DFT results

- CaNiPN in P4/nmm, (100) surface, 9.0 Å film: r²SCAN+rVV10 calculated energy band gap 0.0 eV
- PbCu2O2 in I41/amd: RS-DDH calculated energy band gap 1.5 eV; vs lab value: PbCu2O2 (C2/c): band gap = 1.7 eV (powder, optical measurement)
- Au₂Zn₃ in Fdd2: DFT-PBEsol calculated energy band gap 0.0 eV
- AcHO2 in P21, (100) surface, 17.0 Å film: HISS calculated energy band gap 4.9 eV
- Sc4PtNi3 in R-3m, (11-20) surface, 6.7 Å film: HSE12s calculated energy band gap 0.0 eV
- Au4InGa2, (10-11) film, about 11 Å thick (on the ordered crystal's own axes), with Si for the outermost Ga: DFT-PBEsol calculated energy band gap 0.0 eV
- LuAuSi in P-6m2, (11-20) surface, 8.5 Å film: DFT-HSE06 calculated energy band gap 0.0 eV
- BiMnSe3 in P21/m, (010) surface, 5.5 Å film: DFT-PBEsol calculated energy band gap 0.0 eV
- Ga₂AlN₂As in Imm2, (100) surface, 6.8 Å thick film: vdW-DF-cx calculated energy band gap 0.0 eV
- SrPb2F6 in Immm, (001) surface, 12.4 Å film: sX-LDA calculated energy band gap 5.3 eV
- LiNbIrAl in F-43m, (110) surface, 6.5 Å film: DFT-PBEsol calculated energy band gap 0.0 eV
- FeGaGe in Fddd, (010) surface, 8.5 Å thick film: DFT-r2SCAN calculated energy band gap 0.0 eV